Calculated properties

Within BEEF-vdW, CdTl4P4S (R3m) (at 1.5 GPa) is found to have an average volume per atom of 27.9 Å³ per atom.

Within DFT-r2SCAN, RhPt (Pm-3m) is found to have an average volume per atom of 14.8 Å³ per atom.

Within DFT-r2SCAN, Ti2PdAu3 (P4mm) is found to have an average volume per atom of 16.4 Å³ per atom.

Within DFT-PBEsol, FeB (Cmcm) (under biaxial strain of +2.4% in the (001) plane) is found to have an average volume per atom of 7.9 Å³ per atom. Measurements on unstrained FeB (Pnma) find a volume of 8.23 Å³/atom (300 K, diffraction).

Cd5Mn3Se4Te4 (R3m) was studied in DFT-PBEsol (remark: not the ground state), where its average volume per atom equals 29.6 Å³ per atom.

Within DFT-PBEsol, AlB2P2As (Imm2) (under biaxial strain of +0.5% in the (100) plane) is found to have an average volume per atom of 15.0 Å³ per atom.

Within MACE-MPA-0 (machine-learned potential), BaLa2Co (R3m) is found to have an average volume per atom of 37.0 Å³ per atom.

Within DFT-HSE06, PtAg3 (Pm-3m) (under biaxial strain of +1% in the (111) plane) is found to have an average volume per atom of 17.0 Å³ per atom.

Within DFT-r2SCAN, brownmillerite Sr2In2O5 (-1.6% axial strain in the [100] direction) is found to have an average volume per atom of 15.5 Å³ per atom. As measured, unstrained Sr2In2O5 (Ima2) has a volume of 15.46 Å³/atom (diffraction).

Within DFT (LDA), Ti2O (Cmcm) is found to have an average volume per atom of 11.4 Å³ per atom.

Within r²SCAN+SOC, Ga4N3As (P3m1) (+1.5% axial strain in the [1-100] direction) is found to have an average volume per atom of 13.9 Å³ per atom.

SrO (P63mc) was studied in r²SCAN+D3(BJ)-ATM, where its average volume per atom equals 21.5 Å³ per atom. Experiment gives SrO (Fm-3m) a volume of 17.19 Å³/atom (298 K, diffraction).